Simulation summary

Formula	Symmetry	System	Functional	Result	lab value
marcasite-type RuSb2	-	Fe(Ru), under -2.4% of biaxial strain in the (001) plane, 12.5% Fe	PBE	lattice parameter a 5.874 Å; lattice parameter b 6.581 Å; c-axis lattice parameter 3.274 Å; doped-site bond distance d_avg, averaged over the 6 nearest neighbours 2.567 Å; relative change in volume per atom 0.063 %	-
WMoTe4	P-6m2	-	PBE+D3(BJ)	lattice parameter a 3.489 Å; c-axis lattice parameter 13.67 Å	-
Janus SnSSe	-	-	PBE+D3(BJ)	lattice parameter a 3.749 Å; c-axis lattice parameter 5.896 Å; mass density 5.315 g/cm3; average nearest-neighbor distance 2.640 Å; mean interlayer distance 5.896 Å	-
Pd3P	Pnma	-	PBEsol	lattice parameter a 6.021 Å; lattice parameter b 7.383 Å; c-axis lattice parameter 5.133 Å; mass density 10.20 g/cm3; average nearest-neighbor distance 2.315 Å; separation of the closest pair of atoms 2.304 Å	a = 5.971, b = 7.445, c = 5.166 Å (diffraction, on the paper's own axes), density = 10.275 g/cm³ (x-ray)
Cs2SiF6	Fm-3m	-	r2SCAN	lattice parameter a 8.885 Å; mass density 3.863 g/cm3; average nearest-neighbor distance 2.030 Å; separation of the closest pair of atoms 1.700 Å	a = 8.89 Å (K2PtCl6 type (J1_1))
BiSb3Se3Te3	Cm	Br(Se) (next to 6 Sb), 1 in 9	PBE+D3(BJ)	lattice parameter a 7.406 Å; lattice parameter b 4.216 Å; c-axis lattice parameter 19.09 Å; doped-site bond distance d_avg, averaged over the 6 nearest neighbours 3.139 Å; relative change in volume per atom 1.262 %	-
monoclinic NaOH	P21/m	-	PBE	lattice parameter a 3.449 Å; lattice parameter b 3.433 Å; c-axis lattice parameter 6.000 Å	-
B1 ZrN	-	-	PBE	lattice parameter a 4.596 Å	a = 4.585 Å (fcc metal lattice, 298 K)
In2AlP2Sb	P3m1	-	PBEsol	lattice parameter a 4.212 Å; c-axis lattice parameter 20.71 Å	-
GePbCSn	R3m	-	PBEsol	lattice parameter a 4.006 Å; c-axis lattice parameter 20.17 Å; mass density 7.298 g/cm3; average nearest-neighbor distance 2.334 Å; separation of the closest pair of atoms 2.175 Å	-
ScBiO3	R3c	-	PBE	lattice parameter a 5.783 Å; c-axis lattice parameter 14.62 Å	-
β-V2O5	P21/m	-	PBE+D3(BJ)	lattice parameter a 6.308 Å; lattice parameter b 3.559 Å; c-axis lattice parameter 7.225 Å; mass density 3.724 g/cm3; average nearest-neighbor distance 1.705 Å; conventional unit-cell parameter β 90.09 °	a = 7.102, b = 3.567, c = 6.274 Å (powder X-ray diffraction, on the paper's own axes); V2O5 (Pmmn): density = 3.36 g/cm³ (293 K)
BGa2Al3Sb6	Cm	-	PBEsol	lattice parameter a 7.324 Å; lattice parameter b 12.76 Å; c-axis lattice parameter 7.301 Å; mass density 4.953 g/cm3; average nearest-neighbor distance 2.493 Å; avg. distance from B to its 4 NNs 2.326 Å	-
ordered InTe0.5Se0.5	-	2D form	PBEsol	lattice parameter a 4.147 Å; out-of-plane distance between the outermost atoms 5.431 Å	-
ordered CsCl0.5I0.5	R-3m	-	LDA	lattice parameter a 4.977 Å; c-axis lattice parameter 24.71 Å	-
ordered Ge0.625Si0.375	P3m1	B(Si) (site 1 of 6), 1 in 18	PBEsol	lattice parameter a 3.910 Å; c-axis lattice parameter 25.81 Å; doped-site bond distance d_avg, averaged over the 4 nearest neighbours 2.094 Å; relative change in volume per atom -1.881 %	-
SnBeAs2	R3m	-	PBE	lattice parameter a 4.005 Å; c-axis lattice parameter 19.80 Å; mass density 5.028 g/cm3; average nearest-neighbor distance 2.410 Å; separation of the closest pair of atoms 2.343 Å	-
CdI2-type HfSe2	-	Br(Se), 1 in 18	PBE+D3(BJ)	lattice parameter a 3.713 Å; c-axis lattice parameter 6.118 Å; doped-site bond distance d_avg, averaged over the 3 nearest neighbours 2.810 Å; relative change in volume per atom -0.212 %	-
Ni3CoSi4	Pm	-	PBEsol	lattice parameter a 5.140 Å; lattice parameter b 3.241 Å; c-axis lattice parameter 5.624 Å	-
Zr4C3N	R-3m	S(N), 1 in 4	PBE	lattice parameter a 3.344 Å; c-axis lattice parameter 32.72 Å; doped-site bond distance d_avg, averaged over the 6 nearest neighbours 2.510 Å; relative change in volume per atom 2.813 %	-
Hf2N2S	P-3m1	C(N), 8.33% C	PBE	lattice parameter a 3.597 Å; c-axis lattice parameter 6.434 Å; doped-site bond distance d_avg, averaged over the 4 nearest neighbours 2.165 Å; relative change in volume per atom 0.616 %	-
Si2CGe	P-4m2	-	PBEsol	lattice parameter a 3.418 Å; c-axis lattice parameter 5.102 Å	-
Zn5Mg2O7	R3m	Ag(Zn) (site 5 of 5), 1 in 15	r2SCAN	lattice parameter a 3.234 Å; c-axis lattice parameter 55.52 Å; doped-site bond distance d_avg, averaged over the 4 nearest neighbours 2.214 Å; relative change in volume per atom 1.383 %	-
Cu4RbS3	P4/mmm	-	PBE	lattice parameter a 3.939 Å; c-axis lattice parameter 9.547 Å	a = 3.92, c = 9.41 Å
TiTaC2	P4/mmm	-	r2SCAN	lattice parameter a 3.118 Å; c-axis lattice parameter 4.400 Å	-
NiPtCoFe3	P4mm	-	PBEsol	lattice parameter a 2.642 Å; c-axis lattice parameter 10.12 Å	-
CdPbSeTe	R3m	P(Te), under +3% of biaxial strain in the (0001) plane (on the ordered crystal's own axes), 1 in 7	PBEsol	lattice parameter a 4.401 Å; c-axis lattice parameter 19.83 Å; doped-site bond distance d_avg, averaged over the 6 nearest neighbours 2.791 Å; relative change in volume per atom -1.742 %	-
Ta2Zr3C5	C2/m	W(Zr) (site 2 of 2), 1 in 9	r2SCAN	lattice parameter a 5.600 Å; lattice parameter b 3.234 Å; c-axis lattice parameter 13.38 Å; doped-site bond distance d_avg, averaged over the 6 nearest neighbours 2.279 Å; relative change in volume per atom -1.605 %	-
MgCuAl2	-	(001) film, about 7 Å thick	PBEsol	lattice parameter a 3.959 Å; lattice parameter b 9.224 Å; average nearest-neighbor distance 2.483 Å; out-of-plane distance between the outermost atoms 6.104 Å	-
AlSc2YN4	C2/m	Zr(Sc), under +1% of biaxial strain in the (100) plane ({0001} on the underlying hexagonal axes), 25% Zr	PBE	lattice parameter a 10.60 Å; lattice parameter b 3.231 Å; c-axis lattice parameter 5.647 Å; doped-site bond distance d_avg, averaged over the 6 nearest neighbours 2.274 Å; relative change in volume per atom 0.202 %	-
ordered SnS0.2Se1.8	P3m1	Sb(Se) (site 8 of 9), 1 in 27	PBE+D3(BJ)	lattice parameter a 3.851 Å; c-axis lattice parameter 29.34 Å; doped-site bond distance d_avg, averaged over the 3 nearest neighbours 2.953 Å; relative change in volume per atom -0.558 %	-
SnGeSi	P3m1	Bi substituting for Ge (next to 1 Ge and 3 Sn), 1 in 8	r2SCAN	lattice parameter a 4.209 Å; c-axis lattice parameter 10.38 Å; doped-site bond distance d_avg, averaged over the 4 nearest neighbours 2.820 Å; relative change in volume per atom 3.108 %	-